V2Mo8Al (C2/m) was studied in r2SCAN, where its bulk modulus B equals 239 GPa. Within r2SCAN, V6RhGa (Pm-3) is found to have a bulk modulus B of 209 GPa. Al₃FeTa₂ (P6₃/mmc) was studied in r2SCAN, where its bulk modulus B equals 172 GPa. Within r2SCAN, HP-potassium triborate is found to have a bulk modulus B of 63 GPa. Within r2SCAN, ZnZr (Pm3̄m) is found to have a bulk modulus B of 115 GPa. Within r2SCAN+rVV10, Y₄SiSb₂ (I4̄2d) is found to have a bulk modulus B of 71 GPa. Ti2RuIr (P4/mmm) was studied in r2SCAN, where its bulk modulus B equals 237 GPa. Within r2SCAN, Sr2Rh3Sn (R-3m) is found to have a bulk modulus B of 100 GPa. Within r2SCAN, Al₃NiY₃Ge₂ (P6̄2m) is found to have a bulk modulus B of 93 GPa. Y4PdTe2Se (P2/m) was studied in r2SCAN+rVV10, where its bulk modulus B equals 67 GPa. Rh₂LaGe₂ (P4/nmm) was studied in r2SCAN, where its bulk modulus B equals 140 GPa. Within r2SCAN+U, MnAlO3 (P-1) is found to have a bulk modulus B of 211 GPa. Within r2SCAN+rVV10, monoclinic sulfur hexafluoride is found to have a bulk modulus B of 13 GPa. When SF6 (phase not stated) is measured, the bulk modulus is 2.62 GPa. Within r2SCAN, Zn₆CaSr₅ (Cmmm) is found to have a bulk modulus B of 30 GPa. In₂AgPt₂ (P4/mbm) was studied in r2SCAN, where its bulk modulus B equals 136 GPa. La5PtZn4 (P4/mmm) was studied in r2SCAN, where its bulk modulus B equals 55 GPa. Al₃Ag₂Y₃ (Cmcm) was studied in r2SCAN, where its bulk modulus B equals 77 GPa. bismuth selenide (P3̄m1) was studied in r2SCAN+rVV10, where its bulk modulus B equals 33 GPa. In experiments on Bi2Se3 (R-3m), the bulk modulus is 32.9 GPa (powder, equation-of-state fit). CaV4O8 (Cm) was studied in r2SCAN+U, where its bulk modulus B equals 65 GPa. ordered Ba₀.₅Sr₀.₅AgBi (P3̄m1) was studied in r2SCAN+rVV10, where its bulk modulus B equals 42 GPa. Within r2SCAN, Al₂ZnAgSc₄ (R3̄m) is found to have a bulk modulus B of 83 GPa. MnCr₂B₂ (P4/mbm) was studied in r2SCAN, where its bulk modulus B equals 238 GPa. GaMg₂La₃ (Cmmm) was studied in r2SCAN, where its bulk modulus B equals 39 GPa. C11H14N2O4 (P21) was studied in r2SCAN+rVV10, where its bulk modulus B equals 14 GPa.